Compound & Symmetry & Case & experimental value & Functional & Result \\
\hline
monoclinic Co6IrPtSi4 & Pm, monoclinic & +0.5% (001) biaxial strain & - & DFT-PBEsol & lattice constant a 5.155 Å; lattice constant b 3.750 Å; lattice constant c 7.036 Å; density 10.42 g/cm³; mean distance to the nearest neighbour 2.293 Å; shortest distance from Ir to its first shell of neighbours 2.399 Å \\
orthorhombic AgO2Sr & Cmmm, orthorhombic & - & - & DFT-r2SCAN & lattice constant a 7.225 Å; lattice constant b 9.988 Å; lattice constant c 3.392 Å; density 6.172 g/cm³; mean distance to the nearest neighbour 2.211 Å \\
orthorhombic CF3I & Cmce, orthorhombic & pressure: 1.5 GPa & CF3I (Cmce): a = 7.535, b = 5.849, c = 19.323 Å (130 K, high-resolution neutron powder diffraction, on the paper's own axes) & r2SCAN+D3(BJ) & lattice constant a 6.695 Å; lattice constant b 5.583 Å; lattice constant c 19.14 Å; density 3.638 g/cm³; mean distance to the nearest neighbour 1.495 Å; shortest distance from C to its first shell of neighbours 1.327 Å \\
monoclinic CdHg4S2Se4Zn & Cm, monoclinic & +4.5% (100) biaxial strain & - & DFT-r2SCAN & lattice constant a 6.990 Å; lattice constant b 13.33 Å; lattice constant c 7.243 Å; density 6.694 g/cm³; mean distance to the nearest neighbour 2.550 Å; shortest distance from S to its first shell of neighbours 2.353 Å \\
tetragonal In5RhSc & P4/mmm, tetragonal & - & - & DFT-r2SCAN & lattice constant a 4.576 Å; lattice constant c 7.304 Å; density 7.838 g/cm³; mean distance to the nearest neighbour 2.851 Å; shortest distance from In to its first shell of neighbours 2.734 Å; longest distance from In to its first shell of neighbours 3.236 Å \\
monoclinic SeSn2TaTe7V & Pm, monoclinic & - & - & r2SCAN+D3(BJ) & lattice constant a 7.262 Å; lattice constant b 3.766 Å; lattice constant c 12.77 Å; density 6.859 g/cm³; mean distance to the nearest neighbour 2.718 Å; β of the conventional cell 92.09 ° \\
Y2Zn17 & R-3m & +2.4% biaxial strain in the (0001) plane & unstrained Y2Zn17 (R-3m): a = 8.971, c = 13.139 Å (single crystal, single-crystal diffraction) & DFT-r2SCAN & lattice constant a 9.080 Å; lattice constant c 12.82 Å; density 7.016 g/cm³; mean distance to the nearest neighbour 2.608 Å; shortest distance from Zn to its first shell of neighbours 2.538 Å; longest distance from Zn to its first shell of neighbours 3.221 Å \\
trigonal BiBr6CaCs & P312, trigonal & - & - & DFT-HSE06 & lattice constant a 7.531 Å; lattice constant c 8.060 Å; density 3.614 g/cm³; mean distance to the nearest neighbour 2.967 Å \\